Formula & Symmetry & Case & Method & Remark & Result & expt. \\
\hline
Ba3O2(AsO4) & Cmc21 & - & r²SCAN shifted to the HSE06 gap & - & refractive index at 589 nm 1.46 & - \\
Ce$_5$Sb$_3$ & P6$_3$/mcm & - & r²SCAN+rVV10 & - & mean Bader basin volume (Ce) 26.3 Å³; mean Bader basin volume (Sb) 37.7 Å³ & - \\
PtPdSi$_2$ & P2$_1$/m & - & r²SCAN & - & field gradient Vzz (Pt) 6.17 ×10²¹ V/m²; field gradient's asymmetry (Pt) 0.23 & - \\
InPt$_7$B$_2$ & C222 & - & r²SCAN & - & elastic constant (C44) 29.6 GPa & - \\
OsZrP & P$\bar{6}$2m & - & r²SCAN & - & field gradient Vzz (Os) -1.12 ×10²¹ V/m²; field gradient's asymmetry (Os) 0.29 & - \\
SnZn$_2$SiN$_4$ & I$\bar{4}$ & - & r²SCAN & - & hole polaron mass 1.9 m_e & - \\
Ba2OTe & P4/nmm & interstitial Te & r²SCAN+rVV10 with HSE06 band edges & further charges may be stable & transition level above valence band (+2/+1) 0.46 eV; transition level above valence band (0/-2) 2.31 eV; transition level below conduction band (0/-2) 0.30 eV & - \\
AuK$_5$O$_2$I$_2$ & Pbam & - & r²SCAN+rVV10 & - & field gradient Vzz (Au) -55.0 ×10²¹ V/m²; field gradient's asymmetry (Au) 0.12; quadrupole coupling size (Au) 727 MHz; highest NQR line (Au) 365 MHz & - \\
marinite lithium manganese sulfate & - & at 300 K & r²SCAN+U & - & median lifetime (heat carriers) 4.7 ps & - \\
lead zirconate titanate 50/50 (Pb$_2$ZrTiO$_6$) & R3m & W$_{\mathrm{i}}$, in the growth that favours it most & r²SCAN with HSE06 band edges & further charges may be stable & formation energy with Fermi level in mid gap 4.14 eV & - \\
AgCuHgSiS4 & I-4 & - & GW (G₀W₀@r²SCAN) & - & calculated least direct gap 1.42 eV; calculated band gap with spin-orbit coupling 1.40 eV; calculated least direct gap with spin-orbit coupling 1.40 eV & - \\
layered perovskite Ti$_2$Ca$_3$O$_7$ & - & positive charge carriers (holes) & r²SCAN with spin–orbit coupling & The holes are so heavy that they may hop rather than move in bands, which the calculation assumes & highest power factor over relaxation time (900 K) 19 ×10¹⁰ W/(m K² s) & - \\
Rh$_2$Y$_2$O$_7$ & Fd$\bar{3}$m & - & HSE & - & sizes of the largest moments within atomic spheres (Rh) 0.67 μB & - \\
Al$_5$Mn$_6$Ti & Immm & - & r²SCAN with spin–orbit coupling & - & orbital moments (spins along a, Ti) -0.015 μB & - \\
IrPdPt2 & P4/mmm & - & r²SCAN & - & field gradient Vzz (Pt) -0.66 ×10²¹ V/m²; field gradient's asymmetry (Pt) 0.00 & - \\
Cu3AuF8 & P-1 & - & r²SCAN+U & - & field gradient Vzz (Au) -10.4 ×10²¹ V/m²; field gradient's asymmetry (Au) 0.72; quadrupole coupling size (Au) 137 MHz; highest NQR line (Au) 74.4 MHz & - \\
AuY$_6$Te$_2$ & Pnma & 197Au nuclear gamma resonance (NGR) spectrum & r²SCAN+rVV10 & - & quadrupole splitting (Au) 2.49 mm/s; field gradient Vzz (Au) 23.2 ×10²¹ V/m²; field gradient's asymmetry (Au) 0.29 & - \\
hcp elemental iron & - & - & r²SCAN with spin–orbit coupling & - & orbital moments (spins along c, Fe) 0.048 μB; orbital moments (spins along a, Fe) 0.054 μB & - \\
IrS$_2$O$_8$ & C2/m & - & r²SCAN+rVV10 & - & sizes of spin moments (with spin-orbit coupling, Ir) 0.30 μB & - \\
Cs$_2$LiMnC$_6$N$_6$ & C2/m & - & r²SCAN & - & net moment 0.12 μB per atom & - \\
tin(II) oxide carbodiimide (Sn$_2$O(CN$_2$)) & Pccn & F$_{\mathrm{O}}$, in equilibrium with the phases into which the crystal would decompose & r²SCAN with HSE06 band edges & - & formation energy with Fermi level in mid gap 0.56 eV & - \\
Au$_2$SrSb & Cmcm & - & r²SCAN & - & field gradient Vzz (Au) 11.9 ×10²¹ V/m²; field gradient's asymmetry (Au) 0.99 & - \\
Zn$_9$Au$_4$Ca & I4/mcm & - & r²SCAN & - & quadrupole coupling size (Au) 150 MHz; highest NQR line (Au) 74.8 MHz & - \\
R-3 Mo3Te4(10-11) on I41md NbAs(001) & - & - & r²SCAN+rVV10 & the work of separation and contact potential missed their lab checks & work of separation 0.71 J/m²; contact potential 0.53 eV & - \\
CaPt2Al & Pmmn & - & r²SCAN & - & field gradient Vzz (Pt) 22.1 ×10²¹ V/m²; field gradient's asymmetry (Pt) 0.52 & - \\
LaRhHg & Cmcm & - & r²SCAN & - & field gradient's asymmetry (La) 0.66; highest NQR line (La) 4.00 MHz & - \\
AuCaSi & P$\bar{6}$m2 & - & r²SCAN & - & quadrupole coupling size (Au) 561 MHz; highest NQR line (Au) 281 MHz & - \\
Sr3InRhO6 & R-3c & Fe dopant on a Rh site (Fe_{Rh}) & HSE & - & transition level above valence band (0/-1) 2.44 eV; transition level below conduction band (0/-1) 0.88 eV & - \\
Ca4(CN2)N2 & Pnma & Ca vacancy, site 4c at 0.38 0.25 0.88 & r²SCAN with HSE06 band edges & - & unpaired electrons (charge +2) 2; unpaired electrons (charge +1) 1; unpaired electrons (charge 0) 2 & - \\
Hg2OsCl8 & C2/m & - & r²SCAN+rVV10 & - & quadrupole coupling size (Os) 177 MHz; highest NQR line (Os) 89.5 MHz & - \\
PtSi$_3$P$_2$ & P1 & n-type carriers & r²SCAN with spin–orbit coupling & The undoped crystal's own electrons and holes change the coefficient by 10 μV/K or more up to 10¹⁸ per cm³ at 900 K, and the second set's often at heavier doping and lower temperature too. Those values hang on the gap, and on giving electrons and holes the same relaxation time. r2SCAN usually makes a gap too narrow. HSE06 gives these bands a gap of 1.00 eV & highest power factor over relaxation time (with a coefficient of at least 100 microvolt per K, 600 K) 43 ×10¹⁰ W/(m K² s) & - \\
Ni2Mo3O8 & P63mc & - & r²SCAN+D3 & D3 may have made this false & lattice constant a 5.712 Å; lattice constant c 9.871 Å & a = 5.747, c = 9.863 Å (15 K, neutron powder diffraction) \\